{"formula": "CsAgCl3", "sg": "I4/mmm", "case": "neutral Ag vacancy (4-fold site), 40-atom cell", "xc": "HSE06", "density of electronic states g(E) within roughly 0.4 eV on either side of the Fermi level [states/eV per atom]": 0.240}
{"formula": "Fe2Ni3Pt4", "sg": "Fmm2", "xc": "r²SCAN", "density of electronic states g(E) within roughly 0.4 eV on either side of the Fermi level [states/eV per atom]": 0.648, "spin polarization near the Fermi level [%]": -50.85, "largest local spin magnetic moment μ_spin [μB]": 3.282}
{"formula": "Ru2CoNi3Al6", "sg": "P3m1", "xc": "vdW-DF2", "density of electronic states g(E) within roughly 0.4 eV on either side of the Fermi level [states/eV per atom]": 0.487}
{"formula": "MgPt2Al", "sg": "I4/mmm", "case": "point defect V_Pt^×, cell size N_atoms = 32", "xc": "LAK", "density of electronic states g(E) within roughly 0.4 eV on either side of the Fermi level [states/eV per atom]": 0.280}
{"formula": "Zr4PtSi", "sg": "P4/mcc", "case": "point defect Ta_Zr, 12.5% Ta substitution", "xc": "r²SCAN+SOC", "density of electronic states g(E) within roughly 0.4 eV on either side of the Fermi level [states/eV per atom]": 0.814}
{"formula": "Ta2IrAl3", "sg": "P6_3/mmc", "case": "point defect V_Ir^×, cell size N_atoms = 36", "xc": "HSE06", "density of electronic states g(E) within roughly 0.4 eV on either side of the Fermi level [states/eV per atom]": 0.440}
{"formula": "IrGe4", "sg": "P3121", "case": "Ru substituting for Ir, 1 in 6", "xc": "MS0", "density of electronic states g(E) within roughly 0.4 eV on either side of the Fermi level [states/eV per atom]": 0.249}
{"formula": "Mo7Ag", "sg": "C2/m", "case": "point defect V_Mo^× (site 2 of 4), cell size N_atoms = 32", "xc": "WC", "density of electronic states g(E) within roughly 0.4 eV on either side of the Fermi level [states/eV per atom]": 0.777}
{"formula": "HfTa5C6", "sg": "P-3m1", "xc": "PBEsol", "density of electronic states g(E) within roughly 0.4 eV on either side of the Fermi level [states/eV per atom]": 0.297}
{"formula": "MgAg2Zn6", "sg": "C2/m", "xc": "HISS", "density of electronic states g(E) within roughly 0.4 eV on either side of the Fermi level [states/eV per atom]": 0.209}
{"formula": "ordered Ni2Ge0.5Si0.5", "sg": "P4mm", "case": "point defect V_Si^×, cell size N_atoms = 24", "xc": "TM", "density of electronic states g(E) within roughly 0.4 eV on either side of the Fermi level [states/eV per atom]": 0.587}
{"formula": "MnAu7", "sg": "I4/mmm", "case": "point defect V_Au^× (site 2 of 3), cell size N_atoms = 32", "xc": "HSE06", "density of electronic states g(E) within roughly 0.4 eV on either side of the Fermi level [states/eV per atom]": 0.261, "total spin moment m_s of the cell [μB]": 0.075, "largest local spin magnetic moment μ_spin [μB]": 4.628}
{"formula": "Zn4InPbSi2As8", "sg": "Amm2", "xc": "LDA", "density of electronic states g(E) within roughly 0.4 eV on either side of the Fermi level [states/eV per atom]": 0.309}
{"formula": "Nb6FeRh", "sg": "Pm-3", "case": "Ag substituting for Rh, 1 in 4", "xc": "r²SCAN", "remark": "doubtful: the average over energy may be far from the value at the Fermi level itself, and can even change the other way", "density of electronic states g(E) within roughly 0.4 eV on either side of the Fermi level [states/eV per atom]": 0.789}
{"formula": "Sc6Ge2N", "sg": "Fm-3m", "xc": "WC", "density of electronic states g(E) within roughly 0.4 eV on either side of the Fermi level [states/eV per atom]": 1.031}
{"formula": "HfRhPtZn", "sg": "I-4m2", "xc": "r²SCAN+rVV10", "density of electronic states g(E) within roughly 0.4 eV on either side of the Fermi level [states/eV per atom]": 0.276}
{"formula": "V3B2", "sg": "P4/mbm", "case": "point defect Li_V (12-fold site), 1 out of 18", "xc": "HISS", "density of electronic states g(E) within roughly 0.4 eV on either side of the Fermi level [states/eV per atom]": 0.262}
{"formula": "BaPtGa3", "sg": "I4mm", "case": "point defect V_Ga^× (4-fold site), cell size N_atoms = 25", "xc": "LDA", "density of electronic states g(E) within roughly 0.4 eV on either side of the Fermi level [states/eV per atom]": 0.519}
{"formula": "TiCuAl5", "sg": "R3m", "case": "vanadium dopant on a Ti site, 1 out of 4", "xc": "HSEsol", "density of electronic states g(E) within roughly 0.4 eV on either side of the Fermi level [states/eV per atom]": 0.463}
{"formula": "TaSn4S6Se4", "sg": "P3m1", "case": "point defect As_S (site 6 of 6), 1 out of 18", "xc": "LDA", "density of electronic states g(E) within roughly 0.4 eV on either side of the Fermi level [states/eV per atom]": 0.327}
{"formula": "Mg2ScPd", "sg": "Cmcm", "xc": "optB86b-vdW", "density of electronic states g(E) within roughly 0.4 eV on either side of the Fermi level [states/eV per atom]": 0.660}
{"formula": "Hf2TaSSe5", "sg": "P3m1", "xc": "HSE12s", "density of electronic states g(E) within roughly 0.4 eV on either side of the Fermi level [states/eV per atom]": 0.222}
{"formula": "PtV2Se6", "sg": "C2/m", "case": "point defect v_Se^× (next to 3 V), cell size N_atoms = 27", "xc": "r²SCAN", "density of electronic states g(E) within roughly 0.4 eV on either side of the Fermi level [states/eV per atom]": 0.318, "spin polarization near the Fermi level [%]": 69.36, "total spin moment m_s of the cell [μB]": 8.047, "largest local spin magnetic moment μ_spin [μB]": 1.647}
{"formula": "Cu4O3", "sg": "I4_1/amd", "xc": "BEEF-vdW", "density of electronic states g(E) within roughly 0.4 eV on either side of the Fermi level [states/eV per atom]": 0.414, "spin polarization near the Fermi level [%]": 8.91, "largest local spin magnetic moment μ_spin [μB]": 0.306, "measured": "ordered moment = 0.46 μB (for Cu, on Cu²⁺, the only magnetic site, by neutron diffraction, on a natural single crystal)"}